DFT results

[r2SCAN] SnCuAs (space group P63mc, hexagonal): atomic volume = 22.3 Å³ per atom
[BEEF-vdW] Se (selenium) (space group Cmcm, orthorhombic): atomic volume = 35.7 Å³ per atom; vs lab value: Se (P21/c): volume = 29.81 Å³/atom (299 K, diffraction)
[HISS] AlB2-type zirconium diboride: atomic volume = 10.1 Å³ per atom; vs lab value: volume = 10.18 Å³/atom (diffraction)
[PBEsol] CdBe3S2Se2 (space group R3m, rhombohedral): atomic volume = 17.8 Å³ per atom
[PBE0-1/3+SOC] BiTeF (space group P63mc, hexagonal): atomic volume = 28.9 Å³ per atom
[r2SCAN] PdMoTi2 (space group P4/mmm, tetragonal): atomic volume = 15.6 Å³ per atom
[rVV10] Zr3SSe3Te2 (space group P3m1, trigonal): atomic volume = 27.3 Å³ per atom
[optB86b-vdW] stannite SnCdAg2Se4: atomic volume = 28.1 Å³ per atom
[rVV10] Pt2Hf3SSe9 (space group P3m1, trigonal), uniaxial [1-100] strain of +1%: atomic volume = 24.4 Å³ per atom
[vdW-DF3-opt1] GaHgI4 (space group P-1, triclinic): atomic volume = 37.3 Å³ per atom
[HISS] AlCuPt2 (space group P4/mmm, tetragonal): atomic volume = 13.7 Å³ per atom
[PET-OMat-S (machine-learned potential)] Al5NPAs3 (space group Cm, monoclinic): atomic volume = 19.7 Å³ per atom
[BEEF-vdW] PtTe5 (space group P-1, triclinic): atomic volume = 30.7 Å³ per atom
[r²SCAN+D3(BJ)-ATM] Ag2Rh5 (space group I4/mmm), +3% uniaxial strain along [001]: atomic volume = 14.7 Å³ per atom
[SevenNet-0 (machine-learned potential)] ordered Ta0.5Nb0.5Ru2Ir (space group I4/mmm, tetragonal): atomic volume = 15.0 Å³ per atom
[PBEsol] SiSe2 (silicon diselenide) (space group I-42d, tetragonal): atomic volume = 25.4 Å³ per atom; vs lab value: SiSe2 (Ibam): volume = 28.28 Å³/atom (diffraction)